[DFT-LDA] wurtzite-stannite Cu₂ZnGeS₄ (#31), Pb_Cu defect, 1 in 8 (remark: doubtful: it includes the strain energy of another functional's geometry): substitution energy = 2.21 eV
[HSE06 hybrid DFT] Nb8Au (I4/mmm), (101) surface, 6.4 Å film (remark: doubtful: it includes the strain energy of another functional's geometry): surface energy = 2.54 J/m2
[optB88-vdW] TaRhCu₂Ni₂ (#44): density of states within about 0.4 eV of the Fermi level = 0.770 states/eV per atom
[r²SCAN+SOC] SrLaRu₂Ge₂ (#99), Ba_La defect, 1 in 4: density of states within about 0.4 eV of the Fermi level = 0.556 states/eV per atom
[HSE03] NbPt₃, (100) thin film, about 9 Å thick, with Pd for the outermost Pt: work function = 4.68 eV
[HSE06 hybrid DFT] CrZn4 (I4/m) (remark: doubtful: it includes the strain energy of another functional's geometry): formation energy = 0.01 eV/atom
[BEEF-vdW] Ba₂In₂O₅ (#123), Ge_In defect, 25% Ge: theoretical gap between filled and empty levels = 0.000 eV
[r2SCAN meta-GGA] La4PtSeTeS (Imma): volume = 29.5 Å³/atom
[r2SCAN meta-GGA] ordered Hg₀.₅Zn₀.₅O (#122), Ag_Hg defect, 1 in 8: lattice constant a = 5.044 Å, lattice constant c = 9.009 Å, mean distance from the doped site to its 4 nearest neighbours = 2.234 Å, change in volume per atom = -1.137 %
[HSE06 hybrid DFT] SnGe₂(110) (#74), 4.0 Å film, hydrogen-capped: theoretical smallest direct gap = 3.676 eV
[MS-B86bl] CrAs₂(010) (#36), 11.3 Å film: work function = 4.81 eV
[r²SCAN+D3(BJ)] Bi3Sb3Se2Te7 (P1), neutral Bi interstitial, 30-atom cell: largest shift of a host atom = 1.807 Å
[r2SCAN meta-GGA] ZrTi₂VN₄ (#22), Va_N⁰ defect (next to 3 Ti, 1 V and 2 Zr), 32-atom cell, from the pure elements: formation energy = 3.03 eV
[DFT-LDA] Cu₃AsS₂Se₂ (#42): density of states within about 0.4 eV of the Fermi level = 0.332 states/eV per atom
[r²SCAN+SOC] MgHgZn₂S₄(112̄0) (#160), 5.9 Å film (remark: doubtful: it includes the strain energy of another functional's geometry): surface energy = 0.46 J/m2
[HSE06 hybrid DFT] reidite (ZrSiO4) (I41/a), Ir substituting for Zr, 1 in 8 (remark: doubtful): theoretical widest gap near the Fermi level = 1.986 eV [experimental value: undoped ZrSiO4 (I41/amd): band gap 7.1 eV (estimate from synchrotron-excited luminescence spectra)]
[DFT-LDA] ZrPtSe₂Te₂ (#156), P_Se defect (next to 3 Zr), 1 in 8: density of states within about 0.4 eV of the Fermi level = 0.232 states/eV per atom
[DFT (PBEsol)] ScRu₂Ga₂ (#127) (remark: without LO-TO splitting): highest zone-center phonon = 301 cm-1
[SevenNet-l3i5 (machine-learned potential)] Ti₂N (#164), O_N defect, 1 in 9: substitution energy = -1.08 eV
[r2SCAN meta-GGA] RuNiCu2 (R3m): formation energy = 0.15 eV/atom
[PET-OMat-S (machine-learned potential)] Li₂BaSrBi₂ (#164): elastic constant C44 = 22.39 GPa, Poisson's ratio (Hill average) = 0.209, longitudinal speed of sound in a polycrystal = 3.009 km/s, transverse speed of sound in a polycrystal = 1.825 km/s, elastic Debye temperature = 189.4 K
[HSE06 hybrid DFT] L12 TaIr3 (Pm-3m), (311) surface, 5.9 Å film (remark: doubtful: it includes the strain energy of another functional's geometry): surface energy = 3.84 J/m2
[rVV10] Ta₂Ni₅ (#15), V_Ni⁰ defect (11-fold site), 28-atom cell: density of states within about 0.4 eV of the Fermi level = 0.866 states/eV per atom
[r2SCAN meta-GGA] Pb3Sn2STe4 (R3m), (11-20) surface, 6.7 Å film: mean distance to the nearest neighbour = 2.841 Å, distance between the film's outermost nuclei = 4.556 Å, shortest distance between two atoms = 2.530 Å
[DFT (PBEsol)] ordered Sn₀.₅Ge₀.₂₅Si₀.₂₅(010) (#11), 6.4 Å film, hydrogen-capped: ionization potential = 4.67 eV
[r2SCAN meta-GGA] Zr₄SiC₂ (#63): density of states within about 0.4 eV of the Fermi level = 0.453 states/eV per atom, shear modulus (Hill average) = 103.0 GPa, Young's modulus (Hill average) = 256.6 GPa, Poisson's ratio (Hill average) = 0.246, longitudinal speed of sound in a polycrystal = 7.071 km/s, transverse speed of sound in a polycrystal = 4.106 km/s
[PBEsol+DMFT] Ni₂PbPtO₆ (#146), Nb_Pb defect, 1 in 4: largest lasting moment of a d shell in the paramagnet = 1.846 μB, largest instantaneous moment of a d shell = 1.897 μB
[DFT (PBEsol)] Fe₂CoPt₃ (#10): magnetic moment = 1.46 μB/atom
[PET-OMAD-S (machine-learned potential)] NbW₃S₃Se₅ (#156), Nb_W⁰ defect (site 3 of 3), 36-atom cell, from the pure elements (remark: doubtful: it includes the strain energy of another functional's geometry): formation energy = -1.05 eV
[PET-OMat-S (machine-learned potential)] Mn₃SnN (#221), C_N defect, 1 in 7: substitution energy = 0.74 eV
[PET-OMat-S (machine-learned potential)] Ca₄La (#166) (remark: without LO-TO splitting): highest zone-center phonon = 144 cm-1
[MACE-MPA-0 (machine-learned potential)] Mn2Fe4Ni (R-3m): shear modulus (Hill average) = 74.81 GPa, Young's modulus (Hill average) = 181.2 GPa, elastic constant C11 = 227.1 GPa, elastic constant C12 = 53.59 GPa, elastic constant C13 = 20.23 GPa, elastic constant C33 = 301.2 GPa